Crystal & Space group & Case & Functional & Remark & Result & measured \\
\hline
C$_{18}$H$_4$F$_4$N$_4$S$_4$ & P$\bar{1}$, no. 2 & - & LDA & - & directionally averaged hole effective mass (harmonic mean) 3.086 m_e & - \\
AlFe$_6$Ge & P$\bar{6}$m2, no. 187 & FM & HSE06 & - & density of states within about 0.2 eV of the Fermi energy 0.299 states/eV per atom; spin polarisation of the electronic states near the Fermi level -30.26 %; maximum local spin moment 2.846 Bohr magnetons & - \\
Ga$_5$Ni$_2$RuTi$_2$ & P4/mmm, no. 123 & - & PET-OMat-S (machine-learned potential) & - & ΔE$_f$ -0.39 eV per atom & - \\
ZrPbO$_3$ & R$\bar{3}$, no. 148 & uniaxial ε_[0001] = +1.5%, ε$_⊥$ = 0 & HSE06 & doubtful: it relaxed to a cell whose proportions differ from the given one's by over 8% & calculated band gap E$_g$ 4.03 eV & - \\
chalcopyrite AlAgS$_2$ & I$\bar{4}$2d, no. 122 & applied [110]–[001] shear of +3% & GLLB-SC & - & calculated band gap E$_g$ 3.75 eV & unstrained AlAgS2 (I-42d): band gap 3.13 eV (single crystal, room-temperature gap) \\
Zn$_3$CdO$_4$ & R$\bar{3}$m, no. 166 & biaxial ε$_∥$ = +1%, (0001) plane & r²SCAN & - & lattice strain perpendicular to the (0001) planes -0.823 % & - \\
B$_2$Al$_2$NP$_3$ & P3m1, no. 156 & - & r2SCAN+D3(BJ) & doubtful: the gap is so narrow that the bands may be crossed or inverted & calculated band gap E$_g$ 0.04 eV & - \\
monoclinic ZrO$_2$ & - & applied [100]–[010] shear of +2.25% & HSE06 & doubtful & directionally averaged hole effective mass (harmonic mean) 2.466 m_e & - \\